Calculated properties

formula	space group	system	method	remark	result	experimental value
Ti2AlN MAX phase	-	-2% uniaxial strain along [1-100]	MACE-MPA-0 (machine-learned potential)	-	lowest optical phonon at the zone centre (negative if imaginary) 101.9 cm⁻¹	-
LaRhAsO	P4/nmm	-	MACE-MPA-0 (machine-learned potential)	-	volume 18.0 Å³ per atom	-
Ca2AgInTe4	I-42m	-	PET-MAD-S 1.6+D3(BJ) (machine-learned potential)	-	shear modulus (Hill average) 5.04 GPa; Young's modulus (Hill average) 14.42 GPa; elastic constant C11 36.46 GPa; elastic constant C12 33.70 GPa; elastic constant C13 33.36 GPa; elastic constant C33 44.40 GPa	-
K2PtCl4	P4/mmm	-	r2SCAN	-	volume 29.0 Å³ per atom	volume 29.23 Å³/atom (diffraction)
RhPt	R-3m	-	PBEsol	-	density of states within about 0.2 eV of the Fermi level 1.661 states/eV per atom; mean Fermi velocity 4.324 10⁵ m/s; Drude plasma energy (mean over directions) 8.792 eV; Drude plasma energy (in the basal plane) 8.595 eV; Drude plasma energy (along c) 9.172 eV; resistivity times mean free path, ρλ (mean over directions) 3.459 10⁻¹⁶ Ω m²	-
rocksalt BaO	-	-	DSH	-	calculated smallest direct gap 4.720 eV	smallest direct gap 3.98 eV (NaCl type, single crystal, 2 K, direct gap at X point)
Cd2SnGeP4	I-4	-	HSE06	-	lattice constant a 5.845 Å; lattice constant c 11.23 Å; density 4.676 g/cm³; mean distance to the nearest neighbour 2.420 Å; shortest distance from Sn to its first shell of neighbours 2.515 Å; longest distance from Sn to its first shell of neighbours 2.515 Å	-
SrPdZnGa2	I-4m2	-	PET-OMAD-S (machine-learned potential)	-	shear modulus (Hill average) 23.09 GPa; Young's modulus (Hill average) 62.07 GPa; elastic constant C11 108.4 GPa; elastic constant C12 27.88 GPa; elastic constant C13 58.28 GPa; elastic constant C33 93.48 GPa	-
RbAgSb2S4	C2	-	HSE06	-	formation energy -0.48 eV per atom	-
ZnAu2SiS4	Pmn21	-	r2SCAN	without LO-TO splitting	highest zone-center phonon frequency 515 cm⁻¹	-
Co4CuAgAl2	Cmmm	+1.5% biaxial strain in the (001) plane	r2SCAN	-	net magnetic moment 0.78 μB per atom	-
W3Ta	Ama2	-	HISS+SOC	doubtful	density of states within about 0.2 eV of the Fermi level 0.566 states/eV per atom	-